1. sperrylite (platinum diarsenide): PBEsol isotropic Poisson ratio (VRH) 0.254, polycrystalline longitudinal sound velocity 5.112 km s⁻¹, polycrystalline transverse sound velocity 2.936 km s⁻¹, θD from elastic constants 371.5 K; vs experiment: Debye temperature = 325 K (approximate)
2. antifluorite Na2Se in Fm-3m: PBEsol isotropic Poisson ratio (VRH) 0.253, polycrystalline longitudinal sound velocity 4.137 km s⁻¹, polycrystalline transverse sound velocity 2.380 km s⁻¹, θD from elastic constants 266.5 K
3. B1 table salt: PBE isotropic Poisson ratio (VRH) 0.250, polycrystalline longitudinal sound velocity 4.510 km s⁻¹, polycrystalline transverse sound velocity 2.605 km s⁻¹, θD from elastic constants 301.9 K; vs experiment: Poisson's ratio = 0.25 (298 K), longitudinal speed of sound = 4.55 km/s (halite, isotropic polycrystalline average), transverse speed of sound = 2.7 km/s (298 K), Debye temperature = 281 K (298 K, calorimetric, room temperature fit)
4. rock-salt strontium selenide in Fm-3m, #225, [001] axis strained uniaxially by +0.75%: PBEsol isotropic Poisson ratio (VRH) 0.233, polycrystalline longitudinal sound velocity 4.234 km s⁻¹, polycrystalline transverse sound velocity 2.500 km s⁻¹, θD from elastic constants 265.7 K
5. potassium iodide in Fm-3m, #225, under an applied pressure of 1 GPa: PBEsol isotropic Poisson ratio (VRH) 0.320, polycrystalline longitudinal sound velocity 2.769 km s⁻¹, polycrystalline transverse sound velocity 1.425 km s⁻¹, θD from elastic constants 138.6 K; vs experiment: KI (Fm-3m) at ambient pressure: Poisson's ratio = 0.3, longitudinal speed of sound = 2.57 km/s (298 K), Debye temperature = 132 K (limit as T approaches 0 K); KI (rock salt, Fm-3m) at ambient pressure: transverse speed of sound = 1.382 km/s (single crystal, 295 K, Hill average of single-crystal constants, ultrasonic pulse)
6. cubic BAs in F-43m, at 2.5 GPa: PBEsol isotropic Poisson ratio (VRH) 0.160, polycrystalline longitudinal sound velocity 7.822 km s⁻¹, polycrystalline transverse sound velocity 4.976 km s⁻¹, θD from elastic constants 687.1 K; vs experiment: BAs (cubic, F-43m) at ambient pressure: Poisson's ratio = 0.22; BAs (zincblende, F-43m) at ambient pressure: Debye temperature = 800 K
7. B1 lithium bromide: PBE isotropic Poisson ratio (VRH) 0.240, polycrystalline longitudinal sound velocity 3.716 km s⁻¹, polycrystalline transverse sound velocity 2.175 km s⁻¹, θD from elastic constants 260.8 K; vs experiment: Poisson's ratio = 0.255 (NaCl structure, polycrystal, 298 K, Voigt-Reuss-Hill average of single-crystal constants, from single-crystal elastic constants), longitudinal speed of sound = 3.621 km/s (isotropic speed), transverse speed of sound = 2.07 km/s (at 298 K), Debye temperature = 267 K (NaCl type, diffraction, from X-ray Debye-Waller factors)
8. rock-salt YBi in Fm-3m: PBEsol isotropic Poisson ratio (VRH) 0.259, polycrystalline longitudinal sound velocity 3.586 km s⁻¹, polycrystalline transverse sound velocity 2.044 km s⁻¹, θD from elastic constants 216.9 K
9. B2NP in I-42d, #122, (110) biaxial strain, ε = +1%: PBEsol isotropic Poisson ratio (VRH) 0.136, polycrystalline longitudinal sound velocity 12.73 km s⁻¹, polycrystalline transverse sound velocity 8.266 km s⁻¹, θD from elastic constants 1315 K
10. c-silicon, under an applied pressure of 8 GPa: PBEsol isotropic Poisson ratio (VRH) 0.287, polycrystalline longitudinal sound velocity 9.145 km s⁻¹, polycrystalline transverse sound velocity 4.996 km s⁻¹, θD from elastic constants 625.8 K; vs experiment: Si (Fd-3m) at ambient pressure: Poisson's ratio = 0.27 (298 K), longitudinal speed of sound = 8490 m/s (typical value), transverse speed of sound = 5.33 km/s; Si (diamond, Fd-3m) at ambient pressure: Debye temperature = 625 K (mean value)
11. zinc-blende ZnO, under an applied pressure of 6 GPa: PBEsol isotropic Poisson ratio (VRH) 0.409, polycrystalline longitudinal sound velocity 6.047 km s⁻¹, polycrystalline transverse sound velocity 2.368 km s⁻¹, θD from elastic constants 355.6 K; vs experiment: ZnO (P63mc) at ambient pressure: Poisson's ratio = 0.36 (polycrystal, 298 K), transverse speed of sound = 2.945 km/s (300 K), Debye temperature = 416 K; ZnO (hexagonal, point group 6mm, P63mc) at ambient pressure: longitudinal speed of sound = 6400 m/s (single crystal, extensional mode)
12. antifluorite K2PtCl6 in Fm-3m: PBEsol isotropic Poisson ratio (VRH) 0.277, polycrystalline longitudinal sound velocity 2.771 km s⁻¹, polycrystalline transverse sound velocity 1.540 km s⁻¹, θD from elastic constants 173.6 K